Simulation summary

| compound | space group | case | method | remark | result | expt. |
|---|---|---|---|---|---|---|
| AgAuCuVTe4 | P222 | - | PET-MAD-S 1.6 (machine-learned potential) | - | formation energy -0.24 eV per atom | - |
| PdCs2H3Cl | Amm2, orthorhombic | - | DFT (PBEsol) | - | harmonic mean of the directional hole effective masses 1.112 m_0; shear modulus (VRH average) 7.10 GPa; Hill Young's modulus E_H 16.85 GPa; polycrystalline Poisson's ratio ν (Hill average) 0.187; v_L (polycrystal) 2.136 km/s | - |
| ZnTe | F-43m | -2.4% uniaxial strain along [110] | Stillinger-Weber (force field) | - | energy relative to the unstrained structure 2.826 meV/atom; axial stress under uniaxial loading (tensile positive) -1.364 GPa | - |
| intermetallic MnGaSn | I4mm, tetragonal | - | DFT (PBEsol) | - | magnetic moment 0.00 Bohr magnetons per atom | - |
| intermetallic ZrAuCu4 | F-43m, cubic | - | hybrid DFT (HSE06) | - | formation energy -0.27 eV per atom | - |
| Zn4CdS2Te3 | R3m, rhombohedral | (10-10) plane strained biaxially by +1.6%, remaining dimensions unchanged | Stillinger-Weber (force field) | without LO-TO splitting | highest Γ-point phonon frequency 405 1/cm | - |
| RuAgZn2 | P4/mmm | on the lattice of RuCuZn2 | DFT (PBEsol) | - | theoretical band gap E_g 0.00 eV | - |
| Ca2AuAs | R3m | - | mTASK | - | conduction-band effective mass 0.56 m_0 | - |
| In2Se5S | P1, triclinic | +2% strain along [001], no Poisson relaxation | rVV10 | - | energy relative to the unstrained structure 1.629 meV/atom; axial stress under uniaxial loading (tensile positive) 0.866 GPa | - |
| Na2InGaH4 | Amm2 | +2.4% uniaxial strain along [001], other dimensions held | PET-OMat-S (machine-learned potential) | - | energy relative to the unstrained structure 1.141 meV/atom; axial stress under uniaxial loading (tensile positive) 0.842 GPa | - |
| Au3AgZn4 | R-3m | +3.38% shear strain between [0001] and [11-20] | PET-OMat-S (machine-learned potential) | - | lowest zone-center optical phonon frequency (negative if imaginary) 30.16 1/cm | - |
| Ta4GeP3 | C2 | - | DFT (PBEsol) | - | B_0 207 GPa | - |
| Cs2K2Mg4SbAs3 | I4mm | - | PET-OMat-S (machine-learned potential) | without LO-TO splitting | highest Γ-point phonon frequency 296 1/cm | - |
| La2Ge2Se | R-3m | +2.25% shear strain between [0001] and [11-20] | DFT (r2SCAN) | - | DOS within ~0.2 eV of E_F 0.351 states/eV per atom; energy relative to the unstrained structure 1.820 meV/atom; shearing stress (τ) 0.996 GPa | - |
| Si3GeS8 | P1 | - | r2SCAN+D3(BJ) | - | theoretical band gap E_g 2.91 eV | - |
| intermetallic CaRuPdIn | F-43m, cubic | - | hybrid DFT (HSE06) | - | B_0 108 GPa | - |
| HfZrS3Te | P3m1 | - | optB88-vdW | - | B_0 37 GPa | - |
| Sc2InAlN4 (scandium indium aluminum nitride) | P2/m, monoclinic | - | DFT (PBEsol) | - | lowest zone-center optical phonon frequency (negative if imaginary) 147.7 1/cm; mean electronic dielectric constant ε_∞ 8.473; directionally averaged lattice thermal conductivity κ_L at 300 K 6.980 W/(m·K); isotropic average of the lattice thermal conductivity tensor at 300 K in the absence of isotopic disorder 6.983 W/(m·K); directionally averaged long-wavelength refractive index 2.911 | - |
| LuSbBr6 | C2, monoclinic | - | HSE06+D3 | - | volume 35.5 Å3/atom | - |
| SnSi7 (tin silicide) | R3m, rhombohedral | -2% isotropic strain within the (0001) plane | DFT (r2SCAN) | - | unit-cell edge length a 3.864 Å; lattice constant c 39.14 Å; mass per unit volume 3.103 g cm⁻³; mean nearest-neighbor separation 2.367 Å; d_min(Sn–first shell) 2.486 Å; d_max from Sn to its first coordination shell 2.588 Å | - |
| BaSrAgBi | F-43m | - | MACE-MPA-0 (machine-learned potential) | - | lowest zone-center optical phonon frequency (negative if imaginary) 60.12 1/cm | - |
| half-Heusler TiCoSb | F-43m | -3% uniaxial strain along [110] | sX-LDA | - | theoretical band gap E_g 0.42 eV | - |
| ReB2-type ruthenium diboride | - | +2% strain along [0001], no Poisson relaxation | r2SCAN+SOC | - | theoretical band gap E_g 0.00 eV | unstrained RuB2 (Pmmn): band gap = 0 eV (a metal, no gap) |
| MgTiNi4 | F-43m | - | MACE-MPA-0 (machine-learned potential) | - | shear modulus (VRH average) 68.49 GPa; Hill Young's modulus E_H 179.1 GPa; second-order elastic constant C11 224.8 GPa; second-order elastic constant C12 120.2 GPa; second-order elastic constant C44 82.04 GPa; polycrystalline Poisson's ratio ν (Hill average) 0.307 | - |